| crystal | symmetry | case | method | remark | result | observed |
|---|---|---|---|---|---|---|
| Ti3NbCo2 | P4/mmm | - | DFT-PBEsol | - | a 2.987 Å; c lattice constant 9.451 Å; density 6.977 g/cm^3; average nearest-neighbour interatomic distance 2.594 Å | - |
| CuIrSc₂ | Fm-3m, No. 225 | - | HISS | - | bulk modulus B 136 GPa | - |
| BaPdZn3 | Pm-3m | at 4 GPa | DFT-PBEsol | - | electronic density of states near the Fermi level (within about 0.2 eV) 0.527 states/eV per atom | - |
| GaMnHfC | P-6m2, No. 187 | - | MACE-MPA-0 (machine-learned potential) | - | Voigt–Reuss–Hill shear modulus 68.66 GPa; VRH-averaged elastic modulus E 172.6 GPa; elastic constant C11 221.6 GPa; elastic constant C12 77.11 GPa; elastic constant C13 86.66 GPa; elastic constant C33 142.3 GPa | - |
| RuSr₂LiO₆ | I4/m, No. 87 | - | r²SCAN+SOC | - | computed electronic band gap 0.0 eV | - |
| Fe₄ZrHf | P-3m1, No. 164 | - | DFT-r2SCAN | - | electronic density of states near the Fermi level (within about 0.4 eV) 0.516 states/eV per atom; spin polarization ratio near the Fermi energy 3.04 %; Voigt–Reuss–Hill shear modulus 87.08 GPa; VRH-averaged elastic modulus E 216.8 GPa; elastic constant C11 269.1 GPa; elastic constant C12 78.76 GPa | - |
| rhombohedral Cr₂Se₃ | - | under biaxial strain of -2% in the (0001) plane | DFT-PBEsol | - | V/N 19 Å3/atom | unstrained Cr2Se3 (R-3): volume 19.49 Å³/atom (diffraction) |
| Pt₆Zr₂B | Fm-3m, No. 225 | - | DFT-PBEsol | doubtful: the cell is unstable against strain in DFT | elastic constant C11 275.3 GPa; elastic constant C12 214.3 GPa; elastic constant C44 -265.9 GPa | - |
| AlGaSbAs | Pmm2, No. 25 | - | DFT-PBEsol | - | 50th-percentile optical transition energy 3.411 eV | - |
| MnTiF6 | P-1 | - | HSE12s | - | computed electronic band gap 4.3 eV | - |
| PtFe5 | C2/m | no spin | DFT-HSE06 | - | computed electronic band gap 0.0 eV | - |
| CuAu5In2 | Pmm2 | +2% biaxial strain in the (010) plane, other dimensions held | DFT-PBEsol | doubtful: the k-mesh, or the interpolation on it, may be too coarse | electronic density of states near the Fermi level (within about 0.2 eV) 0.320 states/eV per atom | - |
| Ta₄Li₃CsS₁₂ | Im-3, No. 204 | - | DFT (LDA) | doubtful: the gap is so narrow that the bands may be crossed or inverted | computed electronic band gap 0.1 eV | - |
| MoV₂O₆ | P-31m, No. 162 | in the unit cell of Ta₂MoO₆ | DFT-r2SCAN | doubtful: the average over energy may be far from the value at the Fermi level itself, and can even change the other way | electronic density of states near the Fermi level (within about 0.2 eV) 0.359 states/eV per atom | - |
| NiCu₄Si₂S₇ | C2, No. 5 | at p = 6 GPa | DFT-r2SCAN | - | distance from nickel to the furthest atom in its first coordination sphere 2.234 Å; ΔV/V_0 -5.885 % | - |
| In₆PAs₅ | C222, No. 21 | under biaxial strain of +3% in the (100) plane | DFT-r2SCAN | - | strain energy per atom 11.74 meV atom⁻¹; average of the two in-plane principal stresses (tension taken as positive) 2.167 GPa | - |